pyrochlore Lu2Zr2O7 in Fd-3m; optB88-vdW; calculated bandgap energy: 2.39 eV
TlK, (11-20)-oriented film, about 11 Å thick, with Hg for the outermost Tl; HISS+SOC; calculated bandgap energy: 0.00 eV
(100) LaBaNO surface in Pca2₁, 3.7 Å film; HISS; calculated bandgap energy: 1.51 eV
IrGeSe, (001)-oriented film, about 14 Å thick (on the ordered crystal's own axes); LDA; calculated bandgap energy: 0.00 eV
PtFe₃Mn in Fmm2; r²SCAN; calculated bandgap energy: 0.00 eV
(101) Ga₄Ti₂Tb surface in I4/mmm, 4.2 Å film; PBEsol+DMFT (remark: 4f levels left out); calculated bandgap energy: 0.00 eV
silver(III) oxide (Ag₂O₃) in Fdd2, (110)-oriented surface, 12.1 Å film; HSE06; calculated bandgap energy: 0.90 eV
PbS in P63/mmc; HSEsol; calculated bandgap energy: 0.23 eV [experiment: PbS (cubic, Fm-3m): band gap 0.41 eV (298 K)]
W₂Ca₃N₆, (101)-oriented film, about 8 Å thick (on the ordered crystal's own axes); optB88-vdW; calculated bandgap energy: 0.98 eV
MoNi3Ga2 in P4/mmm; PBEsol; calculated bandgap energy: 0.00 eV
SbInSeTe₂ in R3m, two-dimensional structure, 2 layers; PBE0@PBE; calculated bandgap energy: 1.30 eV
Nb₂CSSe in P3m1, two-dimensional structure, 2 layers; HSE06+D3(BJ); calculated bandgap energy: 0.00 eV
SnCdAg₂Te₃Se in Cm; TASK; calculated bandgap energy: 0.53 eV
YZr2Ga in Cmcm; HISS; calculated bandgap energy: 0.00 eV
InGaSTe in R3m, sheet, 2 layers; r2SCAN+D3(BJ)-ATM+SOC; calculated bandgap energy: 1.16 eV
Ag₃LiSr₄Te₄F₄ in I-42m; r²SCAN; calculated bandgap energy: 2.18 eV
AuAg₅Pt₉ in Cm; PBEsol; calculated bandgap energy: 0.00 eV
Hf4SiGe3 in Pm-3m; sX-LDA; calculated bandgap energy: 0.00 eV
(010) Pb₃S₂Se surface in P2₁/m, 6.3 Å film; HSE06; calculated bandgap energy: 1.17 eV
BaMgAg in I4/mmm, (100) surface, 9.4 Å film; HSE06; calculated bandgap energy: 0.00 eV
TlFeBr4 in Pnna, (001) surface, 5.1 Å film; r²SCAN (remark: not the ground state); calculated bandgap energy: 1.84 eV
Hg₄AuAg₃S₄ in P-1; HSE06; calculated bandgap energy: 1.73 eV
Bi2OS2 in C2/m; PBEsol; calculated bandgap energy: 1.12 eV [experiment: Bi2OS2 (P4/nmm): optical gap 0.99 eV (from a Tauc plot that assumes a direct transition, at an unstated temperature, by diffuse reflectance, on a powder)]
(110) NbK₃O₂S₂ surface in Fmm2, 17.2 Å film; HSE06; calculated bandgap energy: 3.81 eV
GaAlSr₂Ba₄O₂ in I4/mmm; HSE06; calculated bandgap energy: 0.00 eV
Sc3CoIn2 in P4/mmm, (110) surface, 4.5 Å film; LDA+SOC; calculated bandgap energy: 0.00 eV
SnTiHf₂Te₈ in P2/m; HSEsol; calculated bandgap energy: 0.00 eV
titanium disulfide (TiS₂) in C2/m, two-dimensional structure, 4 layers; rVV10; calculated bandgap energy: 0.00 eV [experiment: TiS2 (P-3m1): band gap 1.0 eV (film, 1 layer, ARPES)]
(100) CrHfN surface in P4/nmm, 9.3 Å film; r²SCAN (remark: doubtful); calculated bandgap energy: 0.00 eV
AuMgSr in Pnma; HSE06; calculated bandgap energy: 0.00 eV
Bi₂O₂BrI in P4mm; HSE06+D3(BJ); calculated bandgap energy: 2.30 eV [experiment: Bi2O2BrI (alloy, P4/nmm): band gap 1.86 eV (optical absorption edge)]
Rh₄MoZr₅ in P4/mmm; HSE06; calculated bandgap energy: 0.00 eV